DFT results

hcp Zn (P63/mmc), +2% uniaxial strain along [0001] by DFT-PBE => average volume per atom 15.6 Å³ per atom [observed: unstrained Zn (P63/mmc): volume 15.21 Å³/atom (diffraction)]
Ca2RuO4 (No. 64) by MACE-MPA-0 (machine-learned potential) => average volume per atom 12.7 Å³ per atom [observed: Ca2RuO4 (Pbca): volume 12.69 Å³/atom (diffraction)]
Ga2Al2As3Bi (No. 6), +0.5% uniaxial strain along [100] by RPBE => average volume per atom 27.1 Å³ per atom
Lu6ZnGeC2 (P4/mmm) by DFT-PBEsol => average volume per atom 20.1 Å³ per atom
Zr4AgCu (C2/m), +1.5% uniaxial strain along [010] by PET-OMAD-S (machine-learned potential) => average volume per atom 19.7 Å³ per atom
Cu2TlSe2O10 (No. 12), -1.5% biaxial strain in the (001) plane by DFT-PBEsol => average volume per atom 14.7 Å³ per atom
wurtzite BeO (P63mc), +1.6% uniaxial strain along [0001] by DFT-PBEsol => average volume per atom 7.0 Å³ per atom [observed: unstrained BeO (P63mc): volume 6.90 Å³/atom (diffraction)]
CaAl2Ge2 (No. 164), +0.8% uniaxial strain along [0001] by PET-OMAD-S (machine-learned potential) => average volume per atom 21.3 Å³ per atom [observed: unstrained CaAl2Ge2 (P-3m1): volume 21.68 Å³/atom (293 K, diffraction)]
Pb2TiMnO6 (P4/mmm) by MACE-MPA-0 (machine-learned potential) => average volume per atom 12.3 Å³ per atom
In2AsN (No. 115) by r2SCAN+rVV10 => average volume per atom 21.2 Å³ per atom
corundum-type Ti2O3 (No. 167) by GFN1-xTB (tight binding) => average volume per atom 9.5 Å³ per atom [observed: volume 10.53 Å³/atom (diffraction)]
BaSrHfPbO6 (F-43m) by LAK => average volume per atom 15.1 Å³ per atom
MoAg (No. 65), -1.6% biaxial strain in the (001) plane by MACE-MPA-0 (machine-learned potential) => average volume per atom 16.3 Å³ per atom
Pb6C5Ge (No. 156) by r2SCAN+rVV10 => average volume per atom 20.4 Å³ per atom
ScGaO3 (Cm) by DFT-PBEsol => average volume per atom 11.7 Å³ per atom
Al2SeS (No. 187) by rev-vdW-DF2 => average volume per atom 23.5 Å³ per atom